Formula; Space group; Theory; Energy of formation [eV per atom]; measured
Zr2CuGeSi3; Cmcm; r2SCAN; -0.59; -
W7Mo24Cr; Fm-3m; r2SCAN; 0.02; -
HfZrN; Pmn2_1; r2SCAN; -1.37; -
Ca3PbS4; R-3m; optB86b-vdW; -1.88; -
SrInReO6; P-31c; r2SCAN; -2.11; -
Y16Hf15MoO56; R-3m; r2SCAN; -3.77; -
Pu2C3-type diyttrium tricarbide; -; r2SCAN; -0.39; -
Y2GaCrO6; P2_1/c; r2SCAN; -3.10; -
Pb4(CO3)Cl6·H2O; P2_1/m; r2SCAN+rVV10; -1.42; -
GdNi; Cmcm; r2SCAN; -0.32; formation enthalpy = -60 kJ/mol (by direct synthesis calorimetry)
HgGa4As4Se; R3m; r2SCAN+rVV10; -0.39; -
Sc2Co3Si5; C2/c; r2SCAN; -0.68; -
Zn2VN3; Cmc21; HSE06; -0.49; -
Zr3ZnO; Cmcm; LDA; -1.40; -
wurtzite-derived Mg2PN3; -; HSE06; -1.02; -
W3Mn20C6; R-3m; r2SCAN; 0.09; -
ErFe3Ge2; P6/mmm; r2SCAN; -0.31; -
LaIn5; Immm; r2SCAN; -0.39; -
MgCr2Se4; Fd-3m; r2SCAN; -1.03; -
spinel cadmium indium selenide; Fd-3m; r2SCAN; -0.72; -
BaCuAs; P63/mmc; r2SCAN; -0.91; -
Zn4BeS5; I-4; r2SCAN; -1.02; -
CaGeF6; R-3; r2SCAN; -3.30; -
AgHg2InTe4; I-42m; r2SCANh; -0.33; -